DFT results

PET-OMat-S (machine-learned potential) run on KLiZrN2 (P-4m2) finished: min. optical phonon freq. at Γ (imag. as negative) = 87.11 cm-1
WC run on wurtzite cadmium(II) telluride, +1.6% biaxial (0001) strain at constant perpendicular cell length finished: min. optical phonon freq. at Γ (imag. as negative) = 25.38 cm-1
PET-MAD-S 1.6 (machine-learned potential) run on TiSiO4 (titanium orthosilicate) (#65) finished: min. optical phonon freq. at Γ (imag. as negative) = 107.2 cm-1
MACE-MPA-0 (machine-learned potential) run on Sc2Al2As3N (I4/mmm) finished: min. optical phonon freq. at Γ (imag. as negative) = -77.84 cm-1
MACE-MPA-0 (machine-learned potential) run on AuAlSSe (Pmn21) finished: min. optical phonon freq. at Γ (imag. as negative) = 20.68 cm-1
PBEsol run on α-lithium metagallate finished: min. optical phonon freq. at Γ (imag. as negative) = 218.0 cm-1, average high-frequency dielectric constant = 3.735, direction-averaged n(0) = 1.933, Δn (ne − no) = -0.156 [observed: LiGaO2 (Pna21): electronic permittivity = 3.03 (along a, by spectroscopic ellipsometry), refractive index = 1.7835 (single crystal, at 470 nm, middle principal value)]
PET-MAD-S 1.6 (machine-learned potential) run on Sn2SeTe (#166) finished: min. optical phonon freq. at Γ (imag. as negative) = -28.69 cm-1
MACE-MPA-0 (machine-learned potential) run on TiNbVN3 (#44) finished: min. optical phonon freq. at Γ (imag. as negative) = -32.50 cm-1
PET-MAD-S 1.6 (machine-learned potential) run on LiBeAs (#194) finished: min. optical phonon freq. at Γ (imag. as negative) = 71.75 cm-1
PBEsol run on CuAu-ordered InGaSb2, uniaxial [100] strain of +1.2% finished: min. optical phonon freq. at Γ (imag. as negative) = 41.88 cm-1
PET-OMat-S (machine-learned potential) run on PtPd3Si4 (Pm) finished: min. optical phonon freq. at Γ (imag. as negative) = 61.61 cm-1
PET-MAD-S 1.6 (machine-learned potential) run on SiTi (#225), -1.5% biaxial (001) strain at constant perpendicular cell length finished: min. optical phonon freq. at Γ (imag. as negative) = 421.0 cm-1